Simulation summary

- SrCaHf2O6 [I-42m]: LDA calculated density 7.570 g/cm^3, mean nearest-neighbor separation 2.136 angstrom, unit-cell parameter a 5.585 angstrom, cell length c 8.166 angstrom, average of the 6 shortest interatomic distances from the Hf site 2.049 angstrom
- Nb4TaVC2N4 [Cm], -1% uniaxial strain along [100]: PET-OMat-S (machine-learned potential) ΔE vs. the undeformed cell 1.527 meV/atom, tension-positive uniaxial stress -4.675 GPa
- MoRuN2 [P3m1, no. 156], at a pressure of 5 GPa: PBE computed bandgap 0.0 eV
- MgPb [Pmma, no. 51], +3% equibiaxial strain in (001): MACE-MPA-0 (machine-learned potential) (remark: doubtful) ΔE vs. the undeformed cell 4.260 meV/atom, average of the two in-plane principal stresses (tension taken as positive) 0.854 GPa
- GaAl3As4 [Cm], +1.5% shear strain between [001] and [010]: revPBE+D3(BJ) harmonic mean of the directional hole effective masses 0.245 m0
- body-centered cubic elemental potassium: BLYP computed bandgap 0.0 eV [measured: band gap 0 eV (a metal, no gap)]
- AuCu3-type ScIn3 [Pm-3m]: rSCAN (remark: doubtful) Fermi-surface average of v_F 6.024 10⁵ m/s
- Cd2HgSSe2 [I-4m2, no. 119]: r2SCAN (remark: without LO-TO splitting) highest Γ-point phonon frequency 251 cm⁻¹
- GaAlNP [Pmm2, no. 25]: PET-MAD-S 1.6 (machine-learned potential) (remark: without LO-TO splitting) highest Γ-point phonon frequency 576 cm⁻¹
- TaTi3C4 [Pm-3m, no. 221]: r2SCAN density of states within about 0.2 eV of the Fermi energy 0.194 states/eV per atom, polycrystalline shear modulus in the Voigt-Reuss-Hill approximation 205.8 GPa, E_Hill 498.1 GPa, elastic stiffness constant C11 571.5 GPa, elastic stiffness constant C12 143.8 GPa, elastic stiffness constant C44 200.6 GPa
- Si3Ge5 [Cm], +0.5% biaxial strain in the (001) plane: PET-OMat-S (machine-learned potential) average volume per atom 23 Å³/atom
- potassium trifluoroferrate(II) [P4/mmm, no. 123]: r2SCAN (remark: doubtful) density of states within about 0.4 eV of the Fermi energy 0.683 states/eV per atom